Computed values

WC gives MgNi2Pd2Ag4 (Immm) (remark: doubtful: it includes the strain energy of another functional's geometry) a formation energy per atom of 0.0 eV per atom.
GGA-PBEsol predicts that a neutral vacancy on the Al sublattice (site 2 of 4) in ordered Ga0.125Al0.875N (Fmm2, #42) (48-atom supercell) (remark: doubtful: the moment doesn't fit the electron count, so bands are partly filled on this k-mesh) has a total spin magnetic moment of the cell of 0.893 μ_B and a largest local magnetic moment (spin contribution) of 0.113 μ_B.
HSEsol gives LiPtLa2InMg3 (Cm, #8) (remark: doubtful: it includes the strain energy of another functional's geometry) a formation energy referenced to the Amm2 phases of Mg4La2PtLi and In4La2PtLi of -11.84 meV per atom.
HSE predicts that the (10-10) facet of Zr3Hf2N4 (P-3m1, #164) (d_slab = 11.1 Å) has a DOS within ~0.2 eV of EF of 0.393 states/eV per atom.
MACE-MPA-0 (machine-learned potential) predicts that the (11-20) facet of ZnCr2C (R-3m, #166) (d_slab = 4.2 Å) has a γ_surf of 2.4 J/m2.
GGA-PBEsol predicts that TiNbMo6 (P4/mmm) has an atomic volume of 16 Å³ per atom.
r²SCAN predicts that Mg23MnB8N24 (I4mm) has a calculated largest eigenvalue gap in the neighborhood of the Fermi level of 0.672 eV and a calculated E_gap (HOMO-LUMO) of 0.672 eV.
GGA-PBEsol predicts that Nb substituting for Zr in Zr6C2N (P-31m) (1 in 18) has a substitution energy E_sub of 0.5 eV.
HSE predicts that As substituting for S in ordered Mg0.25Zn0.75S (P-43m, #215) (on 1 of 16 sublattice sites) has a calculated largest eigenvalue gap in the neighborhood of the Fermi level of 1.710 eV, a calculated E_gap (HOMO-LUMO) of 1.167 eV, a total spin magnetic moment of the cell of 1 μ_B and a largest local magnetic moment (spin contribution) of 0.334 μ_B. In experiments on Mg0.25Zn0.75S (alloy, P63mc), the band gap is 3.95 eV (film, 300 K, optical transmission).
mBEEF predicts that AgSrBa2 (Pnma, #62) (remark: doubtful: it includes the strain energy of another functional's geometry) has a formation energy per atom of -0.2 eV per atom.
r²SCAN gives a neutral vacancy on the Ga sublattice (site 5 of 6) in Al2Ga6AsSb7 (P3m1, #156) (48-atom cell, μi = μi(pure element)) a formation enthalpy of 2.7 eV.
HSE gives the (001) facet of PtSrH4 (Immm, #71) (d_slab = 14.0 Å) an E_vac − E_VBM of 6.7 eV.